1. tetragonal Cl1 Na1 Si1 Sr2 [P4mm]: HSEsol calculated band gap Eg 0.00 eV
2. Hg3AsSe4I [P63mc], +1.12% shear strain between [1-100] and [11-20]: PBE+D3(BJ) calculated band gap Eg 1.14 eV [experimental value: Hg3AsSe4I (P63mc): optical gap = 2.13 eV (taken as an indirect gap, at an unstated temperature, from a Tauc plot of absorption, on a single crystal)]
3. hexagonal Br3 Rb1 Zr1 [P63/mmc], +4.5% shear strain between [1-100] and [11-20]: AM05 calculated band gap Eg 0.00 eV
4. orthorhombic Au2 Cs1 Ge8 Rb5 [Pmm2]: PBE0@PBE (remark: doubtful: the step to a band edge, which was taken from another method's bands, may not hold here) calculated band gap Eg 1.97 eV
5. cubic dititanium carbide, +1.5% biaxial strain in the (001) plane: GGA-PBE calculated band gap Eg 0.00 eV
6. Nb5P6 [P63/mcm]: rVV10 calculated band gap Eg 0.00 eV
7. tetragonal Cu2ZnSnSe4 (copper zinc tin selenide) [I-42m], -2.4% biaxial strain in the (110) plane: GGA-PBE calculated band gap Eg 0.00 eV [experimental value: unstrained Cu2ZnSnSe4 (I-4): band gap = 1.0 eV (direct)]
8. monoclinic Al2 In2 S3 Se1 [Pm], +1.5% biaxial strain in the (010) plane: GLLB-SC calculated band gap Eg 2.52 eV
9. rhombohedral double perovskite Ba2BiTaO6, +0.8% biaxial strain in the (10-10) plane: GGA-PBE (remark: doubtful: the cells may differ in a second way, such as a distortion that only some of them made, so their differences needn't come from the stated change) calculated band gap Eg 2.39 eV [experimental value: Ba2BiTaO6 (R-3): band gap = 3.2 eV (film, 40 nm, optical absorption)]
10. hexagonal Cd1 Pb1 Sc4 [P-6m2]: LDA calculated band gap Eg 0.00 eV
11. Ti3VO6 [Pm], -1% uniaxial strain along [010]: GGA-PBEsol calculated band gap Eg 0.00 eV
12. trigonal Si1 Sn3 [P3m1]: rVV10 calculated band gap Eg 0.00 eV
13. rhombohedral Al1 In1 O3 [R32], R32 order with 75% unlike pairs: GGA-PBE calculated band gap Eg 2.34 eV
14. monoclinic Li1 O3 Zn2 [C2/c], -2.4% uniaxial strain along [010]: r2SCAN+D3(BJ) calculated band gap Eg 0.00 eV
15. Hf2TiMoSi2 [P21/m], +2.4% biaxial strain in the (010) plane: LDA calculated band gap Eg 0.00 eV
16. orthorhombic Al2 Ni1 Ti1 [Pmc21], +3% biaxial strain in the (100) plane, other dimensions held: r²SCAN calculated band gap Eg 0.00 eV
17. sapphire (aluminium oxide), at 5 GPa: HSE06@PBE calculated band gap Eg 8.24 eV [experimental value: Al2O3 (hR10, R-3c) at ambient pressure: band gap = 8.7 eV (ceramic, >99% purity)]
18. Sr2ZrTiO6 [Amm2], at 8 GPa: GGA-PBE calculated band gap Eg 2.62 eV
19. Hf2 Se6 Ti1, two-dimensional crystal, +2% uniaxial strain in its plane, at right angles to a shortest lattice vector, other dimensions held: GGA-PBE (remark: doubtful: the gap is so narrow that the bands may be crossed or inverted) calculated band gap Eg 0.07 eV
20. B6P [R-3m], -1% biaxial strain in the (10-10) plane: revPBE+D3(BJ) calculated band gap Eg 2.49 eV [experimental value: unstrained B6P (R-3m): band gap = 3.3 eV (300 K, indirect)]
21. cubic Ag1 Al1 Cl6 Cs2 [Fm-3m]: PBE0 calculated band gap Eg 4.42 eV
22. trigonal Al1 B1 N2 [P3m1]: HSE06@PBE calculated band gap Eg 5.52 eV
23. wurtzite MgTe [P63mc]: PBEsol+D3 calculated band gap Eg 2.57 eV [experimental value: band gap = 3.49 eV (β, wurtzite, direct)]
24. tetragonal ZnS (zinc(II) sulfide) [P42/mnm]: HSE06@PBE calculated band gap Eg 3.52 eV [experimental value: ZnS (sphalerite, F-43m): band gap = 3.6 eV]
25. tetragonal F2 Na4 Sr1 Te2 [P4/mmm]: HSE06@PBE calculated band gap Eg 1.40 eV
26. SrPbBr4 [P4/nmm]: HSE calculated band gap Eg 3.52 eV
27. tetragonal GeSb2Te4 (GST-124) [I-4m2]: LAK calculated band gap Eg 0.00 eV
28. zinc-blende gallium monoarsenide [F-43m]: GW (G0W0 from PBE) calculated band gap Eg 0.97 eV [experimental value: band gap = 1.42 eV (zincblende, 300 K, spectroscopic ellipsometry)]
29. LiCaCrF6 [P-31c], spins ferromagnetic: HSE calculated band gap Eg 6.02 eV
30. monoclinic Ge1 Si3 [Pm]: GGA-PBE calculated band gap Eg 0.51 eV
31. monoclinic Hf1 Pb2 Se6 Zr1 [Cm]: GW (G0W0 from PBE) calculated band gap Eg 1.71 eV
32. rhombohedral Ga1 In3 Sb4 [R3m], +0.75% uniaxial strain along [0001]: GGA-PBE calculated band gap Eg 0.00 eV